Calculated properties

formula  space group  case  method  cell volume per atom [A^3/atom]  experiment
Ge3Si4C7  R3m  -  GGA-PBEsol  11  -
HfNb3Ru2N6  P3m1  -  HSE  11  -
Ru4GeSi3  R3  -  BEEF-vdW  14  -
Sc5AlN6  Pmmm  -  r²SCAN  11  -
Ti3Zn2Al  Cmmm  -  GGA-PBEsol  15  -
ScNi4Cu  F-43m  -  HSE  12  -
PdTl2F6  Fm-3m  -0.75% uniaxial strain along [110]  PET-MAD-S 1.6 (machine-learned potential)  17  -
RhGaS  Pmn21  -  AM05  16  -
CaHfNb2B8  Immm  -  HSE  10  -
double perovskite Ba2ScNbO6  -  -  PET-OMat-S (machine-learned potential)  14  -
NaAlSi  P-6m2  -  optB88-vdW  24  NaAlSi (P4/nmm): volume = 21.03 Å³/atom (diffraction)
HfCuGa5  P4/mmm  -  HSE  17  -